Simulation summary

According to DFT-PBEsol, LaNbO₄ (I4₁/a, no. 88) has a cell volume per atom of 13.8 Å³ per atom. Experimentally, LaNbO4 (C2/c) has a volume of 13.85 Å³/atom (diffraction). According to HISS, a 2D sheet of MoSSe₃W (P2/m, no. 10) (1-layer slab) (remark: doubtful) has a VBM depth below vacuum of 5.72 eV. According to DFT (r2SCAN), gold at the scandium position in CSc₂ (P-3m1, no. 164) (1 out of 18) has a substitution energy E_sub of 1.23 eV. At the DFT-PBEsol level, a (10-10) thin film of Ga₃RhSn₂Y₃ (around 12 Å in thickness, indices relative to the ordered structure's axes, outermost Sn exchanged for Si) shows a DOS near EF (about ±0.2 eV) of 0.376 states/eV per atom. According to HSE12, a (110)-oriented Ir₅Nb₄V surface (P4/mmm, no. 123) (thickness t = 8.0 Å) has a DOS near EF (about ±0.2 eV) of 0.689 states/eV per atom. According to DFT-PBEsol, BiCl₆CsPb (P312, no. 149) has a VRH shear modulus G of 3.35 GPa, a VRH-averaged elastic modulus E of 9.15 GPa, an elastic constant C11 of 20.71 GPa, an elastic constant C12 of 14.95 GPa and an elastic constant C13 of 8.39 GPa. According to DFT-PBEsol, a (100)-oriented InTeZr surface (I4/mmm, no. 139) (thickness t = 4.0 Å) has a DOS near EF (about ±0.2 eV) of 1.066 states/eV per atom. At the DFT (r2SCAN) level, AlNb₂O₈Y (C2, no. 5) shows a computed band-gap energy of 3.11 eV. According to SCAN+rVV10, a (11-20)-oriented Au₂GeSb surface (R-3m, no. 166) (thickness t = 7.9 Å) has a DOS near EF (about ±0.2 eV) of 0.501 states/eV per atom. At the DFT-PBEsol level, a neutral Ni vacancy (5-fold site) in Sr2CuNi3Sb4 (P-4m2) (30-atom cell) shows a DOS near EF (about ±0.4 eV) of 0.485 states/eV per atom. According to r2SCAN+SOC, delta-MoN (P6₃mc, no. 186) has a DOS near EF (about ±0.4 eV) of 0.362 states/eV per atom. According to HSE12s, the (110) surface of TiNbV (P4/nmm) (4.5 Å film) has a vacuum work function of 4.39 eV. According to HSE12s, Nb₅Ru (C2/m, no. 12) has a DOS near EF (about ±0.4 eV) of 0.705 states/eV per atom. At the WC level, Al₃N₄Sc (Amm2, no. 38) shows a computed max. energy gap near EF of 2.829 eV and a computed E_LUMO − E_HOMO of 2.829 eV. According to hybrid DFT (HSE06), Al₃Cu₄ (R3m, no. 160) has a DOS near EF (about ±0.2 eV) of 0.203 states/eV per atom. According to r2SCAN+SOC, CaPtGeSi2 (I4mm) has a cell volume per atom of 18.3 Å³ per atom. According to r2SCAN+D3(BJ)-ATM, the (100) surface of Ti2WB2 (P4/mbm) (12.0 Å film) has a vacuum work function of 3.88 eV. According to hybrid DFT (HSE06), aluminum at the zinc position (site 4 of 4) in Hg₂STe₅Zn₄ (P1, no. 1) (1 out of 12) has a substitution energy E_sub of 0.72 eV. According to hybrid DFT (HSE06), Co₂InU₂ (P4/mbm, no. 127) has a computed band-gap energy of 0.00 eV. According to DFT (LDA), a neutral Te-on-Se antisite (site 2 of 3) in Pb4Sn2Se3Te3 (P1) (24-atom cell) has a computed max. energy gap near EF of 0.217 eV and a computed E_LUMO − E_HOMO of 0.217 eV. At the MS1 level, In substituting for V (6-fold site) in V3B2 (P4/mbm) (1 in 18) shows a DOS near EF (about ±0.4 eV) of 0.412 states/eV per atom. According to hybrid DFT (HSE06), palladium at the copper position (site 2 of 3) in η2-AlCu (C2/m, no. 12) (1 out of 15) has a substitution energy E_sub of -1.64 eV. According to DFT-PBEsol, iridium at the palladium position in Co₃Pd (P4/mmm, no. 123) (1 out of 8) has a substitution energy E_sub of 0.20 eV. At the hybrid DFT (HSE06) level, a (100)-oriented Sc₃Si surface (Pnma, no. 62) (thickness t = 10.7 Å) shows a computed band-gap energy of 0.00 eV. At the HLE16 level, S₃Se₄TeZn₈ (Pm, no. 6) shows a computed max. energy gap near EF of 2.054 eV and a computed E_LUMO − E_HOMO of 2.054 eV. According to r2SCAN+rVV10, tin at the gallium position in GaI₄Na₃ (I4/mmm, no. 139) (1 out of 4) has a substitution energy E_sub of 1.42 eV. According to r2SCAN+D3(BJ)-ATM+SOC, a (11-20)-oriented HLuTe surface (P-6m2, no. 187) (thickness t = 7.7 Å) has a VBM depth below vacuum of 5.10 eV. According to SevenNet-0 (machine-learned potential), a (100)-oriented NNbO₂Sr surface (I4cm, no. 108) (thickness t = 5.5 Å) has a specific surface energy of 0.78 J/m^2. At the WC level, a neutral Zr-on-Hf antisite in HfZrO4 (I41/amd) (24-atom cell, from the pure elements) (remark: doubtful: it includes the strain energy of another functional's geometry) shows an E_form of 0.21 eV. According to MACE-MPA-0 (machine-learned potential), C₂Ge₂Si₃Sn (Fmm2, no. 42) (remark: doubtful: it relaxed to a cell whose proportions differ from the given one's by over 8%; without LO-TO splitting) has a highest Γ-point phonon frequency of 603 1/cm. According to HSE03, the (010) surface of MgHgSe2 (Cm) (8.6 Å film) has a computed band-gap energy of 2.12 eV. At the DFT (r2SCAN) level, ZrTi3Co2Ge2 (Pm) shows an average distance between Zr and its 7 nearest neighbours of 2.753 Å and an average distance between Ti and its 7 nearest neighbours of 2.642 Å.